Computed values

Ga$_{4}$P$_{3}$N (Cm), -1.2% biaxial strain in the (010) plane by GGA-PBE -> theoretical band gap 0.00 eV
orthorhombic Ca$_{3}$NAs by mBJ -> theoretical band gap 1.59 eV
Mg2ZnO3 (P-3m1), -3.6% uniaxial strain along [0001], other dimensions held by GW (G0W0@PBE) -> theoretical band gap 5.11 eV
ordered Hg$_{0.2}$Zn$_{0.8}$Se$_{0.8}$Te$_{0.2}$ (Imm2), -1.2% biaxial strain in the (001) plane by HSE06 hybrid DFT -> theoretical band gap 1.29 eV
Sr2Pt5Cd5 (P-6m2) by SCAN -> theoretical band gap 0.00 eV
LaN$_{3}$O$_{9}$ (C222$_{1}$) by r2SCAN meta-GGA -> theoretical band gap 0.98 eV
Janus SnSSe (P3m1) by DFT-LDA -> theoretical band gap 0.59 eV; vs experimental value: SnSSe (alloy, P-3m1): band gap = 1.59 eV (nanostructure, diffuse reflectance)
Zn$_{3}$FeC$_{4}$ (Immm) by LAK -> theoretical band gap 0.00 eV
NbBiSr$_{2}$O$_{6}$ (P4/mmm) by HSE06 hybrid DFT -> theoretical band gap 0.00 eV
Ru$_{2}$LaBaO$_{6}$ (Fm$\bar{3}$m) by GGA-PBEsol -> theoretical band gap 0.00 eV
VNbO4 (Cm) by DFT-LDA -> theoretical band gap 0.00 eV
ordered Hf$_{0.2}$Zr$_{0.4}$Ti$_{0.4}$N (I4/mmm), +2.4% biaxial strain in the (110) plane by revPBE -> theoretical band gap 0.00 eV
Sn$_{6}$Co$_{6}$Mg (P6/mmm) by SCAN -> theoretical band gap 0.00 eV
ordered Ta$_{0.5}$Nb$_{0.5}$O$_{2}$ (Pmmm), -1.2% uniaxial strain along [010] by GGA-PBEsol -> theoretical band gap 0.00 eV
InP by GW (G0W0@PBEsol) -> theoretical band gap 1.15 eV; vs experimental value: band gap = 1.35 eV (300 K)
ordered Cd$_{0.5}$Zn$_{0.5}$Br$_{2}$, 2D form by GGA-PBE -> theoretical band gap 3.46 eV